- BiInGa2O6 (space group R3), +1.2% shear strain between [1-100] and [0001]: GGA-PBE mean distance to the nearest neighbour 2.045 Å, shortest distance from Ga to its first shell of neighbours 1.975 Å, longest distance from Ga to its first shell of neighbours 2.130 Å
- YLuO3 (space group P3m1): GGA-PBE volume 13.4 Å³/atom
- GaAlAsSb (space group Pmm2): HSE (remark: doubtful: the step to a band edge, which was taken from another method's bands, may not hold here) calculated band gap 0.76 eV
- ordered Hf0.5Zr1.5Cu (space group P2/m): GGA-PBE shortest distance from Cu to its first shell of neighbours 2.838 Å, longest distance from Cu to its first shell of neighbours 3.223 Å
- YScSi2O7 (space group C2/c), C2 order with 33% unlike pairs: GGA-PBEsol highest zone-centre vibration of the computed cell 1095 cm⁻¹, energy relative to the C2 order with 100% unlike pairs 19.82 meV/atom
- PdAuSn8 (space group C222): r²SCAN (remark: doubtful: it includes the strain energy of another functional's geometry) formation energy -0.08 eV/atom
- ordered TiS0.5Se1.5 (space group P3m1): PBE+D3(BJ) bulk modulus 45 GPa
- TaWTe8 (space group P422): GGA-PBE lattice constant a 6.640 Å, lattice constant c 6.882 Å, density 7.582 g/cm³, mean distance to the nearest neighbour 2.854 Å
- CeMgBiSb (space group P4/nmm): PET-OMat-S (machine-learned potential) lowest optical phonon at the zone centre (negative if imaginary) 51.20 cm⁻¹
- ordered Ge0.5Si2.5N4 (space group Pm), -1.5% biaxial strain in the (001) plane: HSE06@PBE calculated smallest direct gap 5.701 eV
- ordered Sn0.5Ge1.5SiN4 (space group Pm), +4.5% shear strain between [001] and [010]: SevenNet-0 (machine-learned potential) energy relative to the unstrained cell 4.708 meV/atom, shear stress 2.636 GPa
- SnPbSi (space group C2/m): LDA bulk modulus 46 GPa
- Cd4Mg4Te7Se (space group P3m1): RPBE (remark: doubtful: it includes the strain energy of another functional's geometry) formation energy -0.67 eV/atom
- PtPdSe4 (space group P2/m), on the lattice of PtPdTe4: LDA density of states within about 0.2 eV of the Fermi level 0.366 states/eV per atom
- chromium disilicide (space group Fm-3m): GGA-PBE (remark: without LO-TO splitting) highest zone-center phonon frequency 314 cm-1; vs lab value: CrSi2 (P6422): highest zone-centre phonon 456 cm⁻¹ (single crystal, 295 K, circularly polarised Raman)
- Mg5HgSTe5 (space group Cm): GGA-PBEsol density 4.361 g/cm³, mean distance to the nearest neighbour 2.681 Å, lattice constant a 16.47 Å, lattice constant b 4.482 Å, lattice constant c 10.61 Å, β of the conventional cell 105.3 °
- PtNi3Si4 (space group Pm), -1.2% biaxial strain in the (010) plane: MACE-MPA-0 (machine-learned potential) energy relative to the unstrained cell 1.774 meV/atom, mean in-plane stress, positive in tension -1.850 GPa
- 3C-carborundum, -1.5% uniaxial strain along [001], other dimensions held: PBE+D3(BJ) (remark: doubtful: the result may have an error that comes from the set-up or the analysis) mean electron effective mass 0.30 m_e; vs lab value: unstrained SiC (zincblende, F-43m): electron mass 0.31 m_e
- PdCuSn8 (space group C222): r²SCAN density of states within about 0.2 eV of the Fermi level 0.364 states/eV per atom
- In4ScAlN6 (space group P3m1), at 15 GPa: GGA-PBEsol lattice constant a 3.358 Å, lattice constant c 16.26 Å, density 6.435 g/cm³, mean distance to the nearest neighbour 2.014 Å, shortest distance from In to its first shell of neighbours 2.071 Å, longest distance from In to its first shell of neighbours 2.126 Å
- Nb2TiRe (space group P2/m), -2.4% biaxial strain in the (001) plane: GGA-PBEsol (remark: without LO-TO splitting) highest zone-center phonon frequency 257 cm-1
- ZrTa3AlC5 (space group R3m): LDA density of states within about 0.2 eV of the Fermi level 0.224 states/eV per atom
- hafnon (hafnium(IV) silicate), +2.25% shear strain between [100] and [001]: HSE06@PBE calculated smallest direct gap 7.642 eV
- B3 aluminium arsenide, +0.75% biaxial strain in the (001) plane: GGA-PBE density 3.566 g/cm³, mean distance to the nearest neighbour 2.489 Å, shortest distance from As to its first shell of neighbours 2.489 Å, longest distance from As to its first shell of neighbours 2.489 Å, strain normal to the (001) plane -0.713 %; vs lab value: unstrained AlAs (zincblende, F-43m): density 3.76 g/cm³